According to r2SCAN with independent particles and HSE06's gap, at 589 nm, La1 O3 Sc1 (space group R3c, rhombohedral) has a refractive index at 589 nm of 2.10. Experimentally, La1 O3 Sc1 (Pnma) has a refractive index of 2.15 (film, ellipsometry at 400 nm). At the a learned potential, Reuss's bound at 300 K, on a structure that the potential relaxed and DFT didn't level, Cr1 Li1 Ni2 O4 (space group Cmmm, orthorhombic) shows a Reuss bulk modulus at 300 K by a learned potential of 171 GPa. According to PBEsol, MgZn7 (space group P-6m2) (wavelength: 532, thickness: 10) has a chroma C* of 1, a share of sunlight that a flat surface absorbs of 14 %, a transmittance of daylight through a film 10 nm thick of 10 %, a width of the hyperbolic range of photon energy of 0.00 eV and a contrast of the reflectance between polarisations at 532 nm of 3 points. At the a learned potential, harmonic, on a structure that the potential relaxed and DFT didn't level, Na3 O4 P1 (space group Pnma, orthorhombic) shows a lowest optical phonon at Γ (negative if imaginary) by a learned potential of 63 cm⁻¹, a highest phonon at Γ without the LO shift by a learned potential of 1109 cm⁻¹, a lowest phonon among the waves that double the cell (negative if imaginary) by a learned potential of 48 cm⁻¹, a top of the phonon spectrum by a learned potential of 1134 cm⁻¹, a mean phonon frequency by a learned potential of 392 cm⁻¹ and a ratio of the lowest phonon gap's upper edge to its lower (1 if there is no gap) by a learned potential of 1.26. At the r2SCAN, for the best-conducting or the mean polarisation level, Cd2 Li2 Zn1 (space group P4/m, tetragonal) shows an energy of the lowest plasmon for the best-conducting or the mean polarisation of 9.10 eV. According to r2SCAN+rVV10, LiAsCl6 (space group R-3) has a formation energy of -1.0 eV/atom. At the r2SCAN+rVV10 level, As3 Cs2 Mo3 (space group P-6m2, hexagonal) shows a magnetic moment of 0.0 μB/atom. At the r2SCAN+rVV10 level, Cd1 Na2 S4 Sn1 (space group P2/m, monoclinic) shows a calculated band gap of 0.8 eV. At the r2SCAN level, Ba1 P2 W2 (space group Amm2, orthorhombic) shows a spin polarisation of the current, negative for the minority spin of 0.0 %, a lowest plasma frequency of any direction of 0.60 eV, a highest plasma frequency of any direction of 3.12 eV, a resistivity times mean free path of 47.1 10⁻¹⁶ Ω m², a resistivity times mean free path, along the best axis of 19.4 10⁻¹⁶ Ω m² and a resistivity times mean free path, along the worst axis of 251.0 10⁻¹⁶ Ω m². According to r2SCAN, Cs2 F6 Sn1 (space group P-3m1, trigonal) has a magnetic moment of 0.0 μB/atom. According to r2SCAN, Al3 Ga2 Ir1 Th3 (space group P-62m, hexagonal) has a magnetic moment of 0.0 μB/atom. According to r2SCAN, Dy1 O2 Te1 Y1 (space group P21/c, monoclinic) (remark: 4f moments left out) has a magnetic moment of 0.0 μB/atom. At the HSE06+D3 level, In2 Se3 (space group P-3m1, trigonal) shows an electronic permittivity of 8.66, a lowest optical vibration at Γ of -79 cm⁻¹ and a highest vibration at Γ, with the longitudinal shift of 226 cm⁻¹. In experiments on In2 Se3 (phase not stated), the electronic permittivity is 9.53. According to r2SCAN, K1 Sc1 Te4 Zn2 (space group P-3m1, trigonal) has a magnetic moment of 0.0 μB/atom. At the PBEsol, at 300 K with vibrations level, Pd3Pb2S2 (space group I213) shows a volume at 300 K with vibrations by PBEsol of 20.54 Å³ per atom. At the HSE06 with spin-orbit coupling level, S4 Si1 Sn2 (space group P21, monoclinic) shows a calculated band gap of 2.2 eV. Measurements on S4 Si1 Sn2 (monoclinic, P21/c) find a band gap of 2.0 eV. At the r2SCAN level, Mo1 Ta2 (space group P-3m1, trigonal) shows a spin polarisation of the current, negative for the minority spin of 0.0 %, a lowest plasma frequency of any direction of 6.06 eV, a highest plasma frequency of any direction of 6.44 eV, a mean product of resistivity and mean free path of 7.2 10⁻¹⁶ Ω m², a resistivity times mean free path, along the best axis of 6.8 10⁻¹⁶ Ω m² and a resistivity times mean free path, along the worst axis of 8.0 10⁻¹⁶ Ω m². According to r2SCAN+rVV10, NaSnBr3 (space group P31c) has a largest coupling of a longitudinal thickness vibration of 34.9 %, a largest longitudinal piezoelectric stress coefficient of 2.12 C/m², a largest transverse coefficient e31,f of a clamped film of 0.85 C/m², a largest harvesting figure e31,f²/ε of 1.8 GPa, a hydrostatic piezoelectric coefficient of 102.6 pC/N and a least principal strain coefficient in a field along the polar axis of 8.1 pC/N. According to r2SCAN+rVV10, Cr1 I3 (space group P63/mcm, hexagonal) has a density-of-states mass of the electrons of 3.20 mₑ, an electron mass in the lightest direction of 1.24 mₑ, an electron mass in the heaviest direction of 3.55 mₑ, an electrons' distance to the next band at their edge of 0.01 eV, a density-of-states mass of the holes of 1.83 mₑ and a hole mass in the lightest direction of 1.17 mₑ. According to r2SCAN+rVV10, K2LiAlH3F3 (space group R-3m) has a formation energy of -2.0 eV/atom. According to PBEsol, Pb1 Ru1 Se1 Zr6 (space group P-6, hexagonal) has a magnetic moment of 0.0 μB/atom. According to r2SCAN+rVV10, Al1 As2 K1 O7 (space group P-1, triclinic) has a density of 3.76 g/cm³, an energy above competing phases of -23 meV/atom and a cohesive energy of 4.82 eV/atom. In the lab, it shows a density of 3.712 g/cm³ (triclinic, calculated from lattice parameters, X-ray diffraction). According to HSE06, Br5 In1 Sn2 (space group I4/mcm, tetragonal) has a calculated band gap of 3.0 eV. According to r2SCAN+U, β-CrO(OH) (space group Pmn21, orthorhombic) has a density of 4.51 g/cm³ and an energy above competing phases of -12 meV/atom. Experiment gives CrO(OH) (bracewellite, Pnma) a density of 4.47 g/cm³ (single crystal). At the PBEsol level, La2 Li1 Pb1 (space group Fm-3m, cubic) shows a calculated band gap of 0.0 eV. According to r2SCAN+rVV10, LiNbS2 (space group R3m) has a magnetic moment of 0.0 μB/atom. According to rev-vdW-DF2, Cl1 I1 Sn1 (space group Pnma, orthorhombic) has a magnetic moment of 0.0 μB/atom. According to Boltzmann equation in PET-MAD, on a structure that the potential relaxed and DFT didn't, La1 O4 P1 (space group P6222, hexagonal) (temperature: 300) has a share of the lattice thermal conductivity that is tunnelling between modes at 300 K by the Boltzmann equation in a learned potential of 12 %, a share of the heat-carrying phonons' scattering that is by four-phonon collisions at 300 K by the Boltzmann equation in a learned potential of 15 % and a free path beyond which half of the heat is carried at 300 K by the Boltzmann equation in a learned potential of 12.9 nm. According to r2SCAN, C2 Co1 Th1 (space group Amm2, orthorhombic) has a resistivity at 300 K of a square wire 8 nm wide in r2SCAN of 79.8 μΩ cm. According to r2SCAN, B1 Hf1 Os3 (space group Pm-3m, cubic) has an energy above competing phases of 123 meV/atom and a states at Fermi level of 0.39 per eV per atom. At the PBEsol level, C1 Cl1 Sc2 (space group P63/mmc, hexagonal) shows a resistivity at 300 K of a square wire 8 nm wide of 28.6 μΩ cm. According to HSE06, wurtz-stannite Cu2ZnSiS4 has a magnetic moment of 0.0 μB/atom.